First-principles data

Within DFT-PBE, trigonal CdCo2SiO6 in P-3m1, trigonal is found to have a DOS near EF (about ±0.2 eV) of 0.478 states/eV per atom.
Within DFT-PBEsol, rhombohedral BiFeO3 in R3c, rhombohedral is found to have a DOS near EF (about ±0.2 eV) of 0.642 states/eV per atom, a spin polarisation in the vicinity of the Fermi level of -65.08 % and a largest on-site spin moment of 2.376 μB. As measured, it has an ordered moment of 3.9 μB (for Fe, give or take 0.2, including the spin that spreads onto neighbouring oxygen, at 5 K, by inelastic neutron scattering, on a single crystal).